{"formula": "rock-salt strontia", "xc": "r²SCAN", "volume [Å³/atom]": 17.3, "experiment": "volume = 17.19 Å³/atom (298 K, diffraction)"}
{"formula": "Ba2Ir3Pt", "sg": "R-3m", "xc": "SevenNet-0 (machine-learned potential)", "volume [Å³/atom]": 21.0}
{"formula": "Al₂AsP", "sg": "P3̄m1", "case": "SL with (m, n) = (2, 2)", "xc": "GGA-PBEsol", "volume [Å³/atom]": 16.9}
{"formula": "BaSrAu₂As₂", "sg": "P6̄m2", "case": "SL with (m, n) = (2, 2)", "xc": "r²SCAN", "volume [Å³/atom]": 26.1}